compound  space group  case  functional  remark  computed VBM–CBM gap [eV]  expt.
orthorhombic MgLiVO₄  Cmcm  -  LDA  -  3.35  band gap 3.43 eV (powder, UV-Vis diffuse reflectance)
trigonal RbLiCdO₂  P3m1  -  r2SCAN+D3(BJ)  -  1.76  -
Sc2GaN3  Immm  -1.2% biaxial strain in the (001) plane  rev-vdW-DF2  -  0.73  -
monoclinic Pb₂Cd₂S₃Te  Cm  uniaxial strain ε = +1.6% along [010]  PBE0  doubtful: the step to a band edge, which was taken from another method's bands, may not hold here  2.04  -